Calculated properties

Q: What does DFT-r2SCAN give for tetragonal lead(II) titanate (No. 99)?
A: The mean atomic volume is 13 Å^3/atom.
Measurements on it find a volume of 12.68 Å³/atom (298 K, diffraction).

Q: What does DFT-PBE give for scheelite SrWO4 (I41/a) (at 4 GPa)?
A: The mean atomic volume is 14 Å^3/atom.